First-principles data

PBEsol predicts that Se substituting for Te in RbK2TeH (P4/mmm) (1 in 8) has a calculated largest gap near EF of 2.675 eV and a calculated occupied-unoccupied gap of 2.675 eV.
DD-RSH-CAM predicts that a neutral aluminum-site vacancy (V_{Al}) (site 1 of 2) in Sr₃Al₂Hf₃O₁₂ (R3) (supercell of 40 atoms) (remark: doubtful) has a calculated largest gap near EF of 4.373 eV.
HSE06 predicts that sulfur replacing oxygen (S_{O}) (6-fold site) in RbSr₂BiO₅ (Immm) (substitution level 1/20) has a calculated largest gap near EF of 2.613 eV and a calculated occupied-unoccupied gap of 2.613 eV.
In experiments on undoped Li2O (Fm-3m), the band gap is 8.0 eV (single crystal). r2SCAN+SOC predicts that Ir substituting for Li (3-fold site) in Li2O (Pnma) (6.25% Ir) has a calculated largest gap near EF of 2.581 eV and a calculated occupied-unoccupied gap of 2.581 eV.
Measurements on GaAlO3 (alloy, R-3c) find a band gap of 6.45 eV (film, XPS energy-loss onset). HSE06 gives GaAlO₃ (Cm) a calculated largest gap near EF of 4.788 eV and a calculated occupied-unoccupied gap of 4.788 eV.
HSE06 predicts that tantalum replacing zirconium (Ta_{Zr}) in Sr₂ZrPbO₆ (P2₁/c) (substitution level 1/4) has a calculated largest gap near EF of 2.608 eV and a calculated occupied-unoccupied gap of 0.000 eV.
When undoped Ca2SnO4 (Pbam) is measured, the band gap is 5.05 eV. HSE06 predicts that Sc substituting for Ca in Ca2SnO4 (Pbam) (1 in 8) has a calculated largest gap near EF of 4.043 eV and a calculated occupied-unoccupied gap of 0.000 eV.
HSE06 gives KCN₄HO₅ (Cc) a calculated largest gap near EF of 4.410 eV and a calculated occupied-unoccupied gap of 4.410 eV.
In experiments on undoped MgB7 (Imma), the band gap is 1.9 eV (single crystal, UV-vis spectroscopy). r²SCAN predicts that gallium replacing boron (Ga_{B}) (site 5 of 5) in MgB₇ (Imma) (substitution level 1/56) has a calculated largest gap near EF of 1.484 eV and a calculated occupied-unoccupied gap of 1.484 eV.
LC-ωPBE+SOC predicts that Mg₂Pb₃S₄Se (C2/m) has a calculated largest gap near EF of 4.073 eV and a calculated occupied-unoccupied gap of 4.073 eV.
r²SCAN predicts that a neutral sulfur-site vacancy (V_{S}) (site 4 of 4) in Zr₂TiS₄Se₂ (Cm) (supercell of 36 atoms) has a calculated largest gap near EF of 0.669 eV and a calculated occupied-unoccupied gap of 0.000 eV.
HSE06 predicts that FrIBrCl (R3m) has a calculated largest gap near EF of 3.148 eV and a calculated occupied-unoccupied gap of 3.148 eV.